formula & symmetry & system & method & remark & result & observed \\
\hline
(100) rutile O$_{2}$Ti surface & - & 11.5 Å film & PBE & - & calculated lowest direct bandgap 1.996 eV & bulk O2Ti (rutile, P42/mnm): smallest direct gap = 3.2 eV \\
GeSiO4 & P21212 & (010) surface, 7.0 Å film & PBEsol & doubtful: it includes the strain energy of another functional's geometry & surface energy γ 1.54 J/m2 & - \\
orthorhombic O$_{4}$TiZr & Pmc2$_{1}$, no. 26 & - & PBEsol & - & incompressibility 42 GPa & O4TiZr (columbite-type (alpha-PbO2), disordered cations, Pbcn): bulk modulus = 144 GPa (ceramic, 300 K, high-pressure x-ray diffraction) \\
(11$\bar{2}$0) trigonal AlInNSb surface & P3m1, no. 156 & 9.7 Å film & PBE & doubtful: it includes the strain energy of another functional's geometry & surface energy γ 0.11 J/m2 & - \\
CoFe & Pm-3m & - & PBEsol & doubtful & density of states N(E) averaged over approximately E$_{F}$ ± 0.4 eV 0.740 states/eV per atom; spin polarisation of the electronic states near the Fermi level -56.90 % & - \\
trigonal Al$_{2}$Si$_{2}$Sr & P$\bar{3}$m1, no. 164 & Pb replacing Al, 1 in 12 & PBE & - & density of states N(E) averaged over approximately E$_{F}$ ± 0.4 eV 0.163 states/eV per atom & - \\
CuScAsCl & R3m & sheet, 2 layers & PBE+D3(BJ) & - & average nearest-neighbor distance ⟨d$_{NN}$⟩ 2.464 angstrom; thickness between the outermost atoms 10.99 angstrom; mean layer spacing 7.019 angstrom & - \\
ScIn2AlN4 & P-42m & Cd substituting for In, 12.5% Cd & HSE06 & - & calculated widest band gap in the vicinity of the Fermi level 1.519 eV; calculated HOMO-LUMO gap 0.454 eV; net spin magnetization integrated over the cell 1 Bohr magnetons; maximum local spin moment 0.159 Bohr magnetons & - \\